When the Al-In-Mn-Ni compound AlInMnNi (P4/mmm) is calculated with DFT-PBEsol, the density of states within about 0.2 eV of the Fermi level is 0.541 states/eV per atom, the spin polarisation near the Fermi level is -5.45 % and the largest spin moment on one atom is 2.411 μB.

Experimentally, Li2Te (Fm-3m) at ambient pressure has a volume of 22.93 Å³/atom (diffraction). We ran DFT-r2SCAN on antifluorite dilithium telluride (Fm-3m) (at 1.5 GPa) and found that its volume is 21.8 Å³ per atom.

In experiments on SiO2 (P42/mnm), the optical gap is 8.75 eV (single crystal, 290 K, optical absorption threshold). We ran B3LYP on beta-cristobalite SiO2 (I-42d) and found that its computed smallest direct gap is 7.843 eV.

When the indium gallium aluminum antimonide In<sub>2</sub>Ga<sub>3</sub>AlSb<sub>6</sub> (P3m1) is calculated with PET-OMAD-S+D3(BJ) (machine-learned potential), the lowest optical phonon at the zone centre (negative if imaginary) is 24.23 cm⁻¹.

We ran DFT-PBEsol on orthorhombic iron disulphide (biaxially strained by -1% in the (001) plane) and found that its electron effective mass is 1.47 electron masses.

We ran DFT-PBEsol on the Au-Cu-Sn compound AuCuSn<sub>2</sub> (Imm2) (biaxially strained by +1% in the (010) plane) and found that its longest distance from Au to its first shell of neighbours is 2.938 Å and its strain normal to the (010) plane is -0.690 %.

When the scandium copper indium oxide ScCu<sub>2</sub>InO<sub>4</sub> (C2/m) (biaxially strained by -3% in the (010) plane) is calculated with DFT (LDA) (remark: doubtful), the hole mass (harmonic mean over directions) is 1.777 m_e.

In experiments on AuAgTe4 (P2/c), the band gap is 0 eV (metallic, no gap). We ran AM05 on AuAgTe4 (P2/c) and found that its computed band gap is 0.00 eV.

When the silver titanium fluoride Ag<sub>5</sub>Ti<sub>2</sub>F<sub>13</sub> (C2/m) ((001) biaxial strain, ε<sub>∥</sub> = +1.5%, ε<sub>⊥</sub> = 0) is calculated with r2SCAN+rVV10, the computed smallest direct gap is 2.158 eV.

We ran PW91 on ordered In<sub>0.375</sub>Ga<sub>0.625</sub>N (Pm) and found that its computed smallest direct gap is 0.630 eV.

We ran DFT-PBEsol on AlB<sub>3</sub>P<sub>4</sub> (P-43m) and found that its electron effective mass is 0.33 electron masses.

We ran DFT-PBEsol on the Sc-Cr-Ga compound ScCrGa<sub>2</sub> (P4/mmm) (remark: not the ground state) and found that its formation energy is -0.23 eV per atom.

When ordered Ge<sub>0.125</sub>Si<sub>0.875</sub> (P-4m2) ((001) biaxial strain, ε<sub>∥</sub> = -3%, ε<sub>⊥</sub> = 0) is calculated with Tersoff (force field) (remark: without LO-TO splitting), the highest zone-center phonon is 573 cm⁻¹.

When AlBNP (P3m1) (biaxially strained by +2% in the (0001) plane) is calculated with PET-OMat-S (machine-learned potential) (remark: without LO-TO splitting), the highest zone-center phonon is 825 cm⁻¹.

In the lab, unstrained NbP (I41md) shows a band gap of 0 eV (a metal, no gap). We ran DFT-HSE06 on niobium monophosphide (I4<sub>1</sub>md) (biaxially strained by -2% in the (001) plane) and found that its computed band gap is 0.00 eV.

When ordered Mg<sub>0.25</sub>Cd<sub>0.75</sub>S<sub>0.75</sub>Se<sub>0.25</sub> (Pm) is calculated with HSE06@PBE, the computed band gap is 2.08 eV.

When ordered Si<sub>0.5</sub>Sn<sub>0.5</sub> (C2/c) is calculated with DFT-r2SCAN, the formation energy is 0.21 eV per atom.

We ran revPBE on the Mo-Ga compound Mo<sub>2</sub>Ga (P6<sub>3</sub>/mmc) and found that its formation energy is 0.10 eV per atom.

We ran DFT-PBEsol on ZrSnO4 (Cmmm) (-3% biaxial strain in the (010) plane, other dimensions held) (remark: doubtful) and found that its mean in-plane stress, positive in tension is -20.39 GPa.

We ran SevenNet-0 (machine-learned potential) on Pb2Fe2Sm (I4/mmm) (remark: without LO-TO splitting) and found that its highest zone-center phonon is 244 cm⁻¹.

We ran MEAM (force field) on rock-salt titanium(III) nitride (Fm-3m) (biaxially strained by +1.2% in the (001) plane) and found that its lowest optical phonon at the zone centre (negative if imaginary) is 424.1 cm⁻¹.

When the Ag-Cu-Al compound AgCu<sub>2</sub>Al<sub>3</sub> (Fmm2) is calculated with DFT-PBEsol, the volume is 14.7 Å³ per atom.

When AgHSSr (P4/nmm) is calculated with DFT-PBEsol, the electron effective mass is 0.25 electron masses.

In experiments on Al0.25Ga0.75N (alloy, amorphous), the optical gap is 4.1 eV (film, from transmission cutoff near 300 nm, UV-visible transmission). When Ga3AlN4 (P3m1) (-1% uniaxial strain along [0001]) is calculated with DFT-PBE, the computed band gap is 2.23 eV.